Calculated properties

* Re6InGeC2 (#123): MS2 calculated band gap 0.00 eV
* Ga2AlBAs4 (#6): HSE06@PBE calculated band gap 1.15 eV
* tetragonal lithium indium oxide, -1.2% biaxial strain in the (001) plane: HSE06@PBE calculated band gap 3.28 eV [experimental value: LiInO2 (I41/amd): optical gap = 4.0 eV (from a Tauc plot, at an unstated temperature, by diffuse reflectance, on a powder)]
* W5Ge3 (#193), +1% biaxial strain in the (10-10) plane: optB86b-vdW calculated band gap 0.00 eV